Formula, Space group, System, Theory, Remark, Result, lab value
Sr2RuTiO6, "P4/mmm, #123", "+1.6% (001) biaxial strain, out-of-plane dimension fixed", PBE, doubtful, largest spin moment on one atom 0.501 μB, -
Na2NCl, "P-6m2, #187", -, PET-MAD-S 1.6 (machine-learned potential), -, volume 19.0 Å³ per atom, -
MoTa2VO8, Cm, -, revPBE, -, magnetic moment 0.25 μB per atom, -
Sc5In2N7, "C2/m, #12", "C2/m configuration, 38% heteroatomic pairs", PBE, -, bulk modulus 186 GPa, -
rock-salt CsH, Fm-3m, -, LDA, -, volume 28.3 Å³ per atom, volume = 32.40 Å³/atom (diffraction)
MoO2Br2, Cc, -, LDA, doubtful, electron effective mass 0.58 electron masses, -
LiLaBi2O7, "I-4m2, #119", constrained to the LiLaNb2O7 lattice, revPBE, doubtful, density of states within about 0.4 eV of the Fermi level 0.086 states/eV per atom, -
Ti4MoAl3, Cm, -, EAM (force field), doubtful, lowest optical phonon at the zone centre (negative if imaginary) 64.65 cm⁻¹, -
Mo3SnTe8, "P-6m2, #187", -, LDA, -, density of states within about 0.4 eV of the Fermi level 0.230 states/eV per atom, -
antimony(III) sulfide, -, "freestanding sheet, uniaxial strain of +2.4% parallel to the shortest primitive vector", HSE06@PBE, -, electron affinity 5.03 eV, -
Zn2AgAl, F-43m, -, AM05, -, density of states within about 0.2 eV of the Fermi level 0.388 states/eV per atom; mean Fermi velocity 12.27 10⁵ m/s, -
SnSi13, R3, on the lattice of GeSi13, SCAN, -, calculated band gap 0.77 eV, -
CsCl-type rubidium fluoride, -, -, AM05, doubtful: it includes the strain energy of another functional's geometry, energy relative to the rocksalt structure 99.15 meV/atom, -
Cs2PbF6, "Fm-3m, #225", constrained to the Cs2GeF6 lattice, PBE+D3, -, bulk modulus 26 GPa, -
Ba2CaWS6, "I4/m, #87", -, rSCAN, -, calculated smallest direct gap 0.535 eV, -
Pd3Ni5, "Pm, #6", +2.4% (001) biaxial strain, PBEsol, -, magnetic moment 0.56 μB per atom, -